In experiments on Y2O3 (Ia-3), the band gap is 5.6 eV (approximate value). According to HSE06, yttria [R3̄c, no. 167] has a computed E_g^dir of 6.16 eV.

According to HSE06, cubic BaBiO3 [Fm-3m] has a computed E_g^dir of 1.72 eV.

Measurements on Zn2In2S5 (R3m) find a band gap of 2.5 eV (IIIa, 300 K, direct, E perpendicular to c, reflection). At the HSE06 level, Zn₂In₂S₅ [R3m, no. 160] shows a computed E_g^dir of 0.90 eV.

In experiments on BaGa2GeSe6 (R3), the band gap is 2.81 eV. At the HSE06 level, BaGa2GeSe6 [P1] shows a computed E_g^dir of 2.88 eV.

According to HSE06, AlSBr [I2₁2₁2₁, no. 24] has a computed E_g^dir of 4.30 eV.

At the r²SCAN level, Ba₄Bi₂Sb₂O₁₁ [Pm, no. 6] shows a computed E_g^dir of 1.75 eV.

In the lab, Y2S3 (monoclinic, P21/m) shows a band gap of 2.58 eV. According to HSE06, yttrium(III) sulfide [Pnma, no. 62] has a computed E_g^dir of 1.41 eV.

According to HSE06, CsPb2AlTe4 [I-42m] has a computed E_g^dir of 1.28 eV.

According to HSE06, RbLuSe₂ [P6₃mc, no. 186] has a computed E_g^dir of 3.41 eV.

At the HSE06 level, bismuth orthoborate [Cc, no. 9] shows a computed E_g^dir of 4.88 eV.

According to HSE06, Pb₃TiO₆ [R3, no. 146] has a computed E_g^dir of 2.44 eV.

According to HSE06, Li₁₁Ta₃O₁₂F₂ [C2/m, no. 12] has a computed E_g^dir of 4.43 eV.

At the HSE06 level, LiMg₆Zn₂ScO₁₀ [C2/m, no. 12] shows a computed E_g^dir of 5.60 eV.

At the HSE06 level, 2H-AuAlO₂ shows a computed E_g^dir of 2.59 eV.

At the HSE06 level, SnIF [Pnma, no. 62] shows a computed E_g^dir of 3.54 eV.

In the lab, RbPb2Br5 (I4/mcm) shows an optical gap of 3.47 eV (polarized optical absorption edge). At the HSE06 level, RbPb₂Br₅ [I4/mcm, no. 140] shows a computed E_g^dir of 3.96 eV.

At the HSE06 level, La3SbS3 [Cc] shows a computed E_g^dir of 1.26 eV.

At the HSE06 level, InAlS₃ [Pnnm, no. 58] shows a computed E_g^dir of 3.04 eV.

At the HSE06 level, Y2O2(CO3) [Cmcm] shows a computed E_g^dir of 6.03 eV.

At the r²SCAN level, KCuHgS2 [P21/m] shows a computed E_g^dir of 1.16 eV.

According to HSE06, Tl4Al2O5 [C2] has a computed E_g^dir of 2.24 eV, a D_calc of 7.71 g/cm3 and an E_compound − E_competing phases of 33 meV atom⁻¹.

According to r²SCAN, InSnO₃F [P4₂/m, no. 84] has a computed E_g^dir of 1.74 eV.

At the HSE06 level, Ga₄As₂Se₃ [Imm2, no. 44] shows a computed E_g^dir of 1.51 eV.

According to HSE06, KSiBO₄ [P31c, no. 159] has a computed E_g^dir of 7.31 eV.

At the r²SCANh level, Sr3H2(BH4)2F2 [C2/m] shows a computed E_g^dir of 4.26 eV and a D_calc of 2.96 g/cm3.

According to HSE06, Al₄Hf₃S₁₂ [C2/m, no. 12] has a computed E_g^dir of 2.26 eV.

At the HSE06+D3 level, ThZnAsN [P4/nmm] shows a computed E_g^dir of 0.88 eV, a D_calc of 8.96 g/cm3 and an E_compound − E_competing phases of -179 meV atom⁻¹.

According to r²SCAN, gadolinium oxybromide [P6̄m2, no. 187] has a computed E_g^dir of 3.48 eV.

At the HSE06 level, Li₂OsO₅ [C2, no. 5] shows a computed E_g^dir of 3.08 eV.

According to HSE06, CaMg₂Bi₂ [P3̄m1, no. 164] has a computed E_g^dir of 1.12 eV.

Experimentally, BaSrTi2O6 (alloy, Pm-3m) has a smallest direct gap of 3.96 eV (film, optical transmittance). According to HSE06, BaSrTi2O6 [R3m] has a computed E_g^dir of 3.72 eV.

According to r²SCAN, KBBr₄ [P4/nbm, no. 125] has a computed E_g^dir of 3.97 eV.